formula, symmetry, system, measured, theory, remark, result
PdSSe, Pca2_1, -1.5% equibiaxial strain in (010), -, rev-vdW-DF2, -, maximum distance from S to its first-shell neighbors 2.345 angstrom; strain perpendicular to the (010) plane 3.857 %
GaB3N2P2, Imm2, -0.8% biaxial strain in the (010) plane, -, PBE+D3(BJ), -, "strain energy Es 1.767 meV per atom; average in-plane normal stress (+ tensile, − compressive) -2.539 GPa"
I6KPtRb, F-43m, under uniaxial strain of -0.75% in the [111] direction, -, DFT (PBEsol), -, "strain energy Es 0.143 meV per atom; uniaxial stress (+ tensile, − compressive) -0.151 GPa"
CCr2HfN2, I4/mmm, -, -, SevenNet-l3i5 (machine-learned potential), not the ground state, "stiffness matrix element C44 107.5 GPa; Hill-averaged Poisson ratio 0.288; speed of sound (longitudinal, polycrystalline) 7.225 km/s; transverse wave speed cT in a polycrystalline solid 3.940 km/s; elastic-constant Debye temperature TD 602.1 K"
hcp Ru, P63/mmc, +1.12% shear strain between [0001] and [1-100], -, DFT (PBEsol), -, "near-Fermi-level density of states (DOS, window half-width ≈ 0.2 eV) 0.775 states/eV per atom; Fermi velocity averaged over the Fermi surface 7.036 10⁵ m/s; strain energy Es 1.060 meV per atom; shear stress component 2.288 GPa"
N4Nb3Ru, P3m1, "+1.5% (0001) biaxial strain, out-of-plane dimension fixed", -, DFT (PBEsol), -, ⟨dNN⟩ 2.146 angstrom; shortest Nb–X distance (X in the first shell) 2.154 angstrom; maximum distance from Nb to its first-shell neighbors 2.343 angstrom
Al2GaN4Y, C2/m, "+1% strain along [100], no Poisson relaxation", -, HSE06@PBE, -, calculated band gap 3.1 eV
Al2TaTi, P4/mmm, -, -, BLYP, doubtful, Fermi velocity averaged over the Fermi surface 3.817 10⁵ m/s
AgCuNiIn, F-43m, -, -, DFT (PBE), -, average volume per atom 15 Å^3/atom
WCu, R-3m, -2.25% biaxial strain in the (0001) plane, -, EAM (force field), -, "strain energy Es 16.20 meV per atom; average in-plane normal stress (+ tensile, − compressive) -7.890 GPa"
CsGaO6Re2, P4/mmm, "-3% (001) biaxial strain, out-of-plane dimension fixed", -, DFT (PBEsol), -, ⟨dNN⟩ 1.974 angstrom; shortest Ga–X distance (X in the first shell) 1.856 angstrom; maximum distance from Ga to its first-shell neighbors 1.856 angstrom
Co3Fe, P4/mmm, -, -, r2SCAN meta-GGA, -, average volume per atom 11 Å^3/atom
AuPt, R-3m, -, -, rSCAN, -, "near-Fermi-level density of states (DOS, window half-width ≈ 0.4 eV) 0.562 states/eV per atom"
ordered Sn0.5Ge0.5Te, P4/mmm, -, -, PET-OMAD-S (machine-learned potential), -, incompressibility 48 GPa
Al2Ga2O8Si, C2/m, under uniaxial strain of +1.6% in the [100] direction, -, DFT (PBEsol), -, maximum distance from Al to its first-shell neighbors 2.017 angstrom; average transverse strain -0.387 %
SnGeS2Se2, Pm, +2.4% uniaxial strain along [001], -, PET-OMAD-S+D3(BJ) (machine-learned potential), -, "strain energy Es 3.727 meV per atom; uniaxial stress (+ tensile, − compressive) 2.349 GPa"
tin selenide, -, "2D sheet, biaxially strained in plane by +0.75%", -, PW91, -, valence band maximum below the vacuum level 4.5 eV
HfMoCN, R3m, -, -, PET-OMat-S (machine-learned potential), -, average volume per atom 11 Å^3/atom
FeNiPdPt, Cmmm, -, -, EAM (force field), -, average volume per atom 13 Å^3/atom
ordered PbS0.5Se0.5, R-3m, -, -, PET-OMAD-S (machine-learned potential), -, average volume per atom 27 Å^3/atom
chromium(III) sulfide, R-3, -, "band gap 0.98 eV (powder, UV-Vis absorption), ordered moment 1.82 μB (β, for Cr, 4.2 K, Cr III site)", HSE06 hybrid DFT, -, calculated Eg (direct) 1.271 eV; largest local magnetic moment (spin contribution) 2.608 μB
tungsten trisulfide, P4/nmm, -, -, r2SCAN meta-GGA, doubtful: it relaxed to a cell whose proportions differ from the given one's by over 8%, min. optical phonon freq. at Γ (imag. as negative) -114.7 1/cm
Al4LaRh6Y, P6/mmm, -, -, PET-OMat-S (machine-learned potential), -, shear modulus (VRH average) 70.53 GPa; Hill-averaged Young's modulus 180.5 GPa; stiffness matrix element C11 226.4 GPa; stiffness matrix element C12 68.30 GPa; stiffness matrix element C13 100.9 GPa; stiffness matrix element C33 238.7 GPa
O4TiW, Imm2, -, -, DFT (PBE), -, "near-Fermi-level density of states (DOS, window half-width ≈ 0.2 eV) 0.294 states/eV per atom"
S4Se3Zn7, R3m, +1.5% equibiaxial strain in (0001), -, PET-OMat-S (machine-learned potential), -, "strain energy Es 3.939 meV per atom; average in-plane normal stress (+ tensile, − compressive) 1.892 GPa"
Fe8Co7Ni, P4/mmm, +1% biaxial strain in the (001) plane, -, DFT (PBE), -, unit-cell edge length a 2.876 angstrom; cell parameter along the c axis 22.46 angstrom; mass per unit volume 8.206 g/cm³; ⟨dNN⟩ 2.468 angstrom; shortest Co–X distance (X in the first shell) 2.455 angstrom; maximum distance from Co to its first-shell neighbors 2.477 angstrom
Mo2P5Re2Ta, Amm2, -, -, rSCAN, -, calculated band gap 0.0 eV
zinc silicon nitride, R3m, -0.8% equibiaxial strain in (0001), -, DFT (PBEsol), -, unit-cell edge length a 3.034 angstrom; cell parameter along the c axis 15.56 angstrom; mass per unit volume 4.879 g/cm³; ⟨dNN⟩ 1.774 angstrom; shortest N–X distance (X in the first shell) 1.651 angstrom; maximum distance from N to its first-shell neighbors 2.089 angstrom
Mg2GeO4, Fd-3m, +2% biaxial strain in the (110) plane, -, AM05, doubtful, harmonic average of the effective mass of holes over crystal directions 0.932 m₀
ordered Hf0.5Zr0.5N, P3m1, -, -, DFT (PBEsol), -, unit-cell edge length a 3.141 angstrom; cell parameter along the c axis 21.66 angstrom; mass per unit volume 10.69 g/cm³; ⟨dNN⟩ 2.256 angstrom; shortest Hf–X distance (X in the first shell) 2.243 angstrom; maximum distance from Hf to its first-shell neighbors 2.261 angstrom
C2PbTi4Zn, P-6m2, -, -, DFT (PBEsol), -, "near-Fermi-level density of states (DOS, window half-width ≈ 0.2 eV) 0.469 states/eV per atom"
PbCaTi2O6, R3m, "-3% biaxial strain in the (0001) plane, other dimensions held", -, DFT (PBEsol), -, ⟨dNN⟩ 1.985 angstrom; shortest O–X distance (X in the first shell) 1.853 angstrom; maximum distance from O to its first-shell neighbors 1.988 angstrom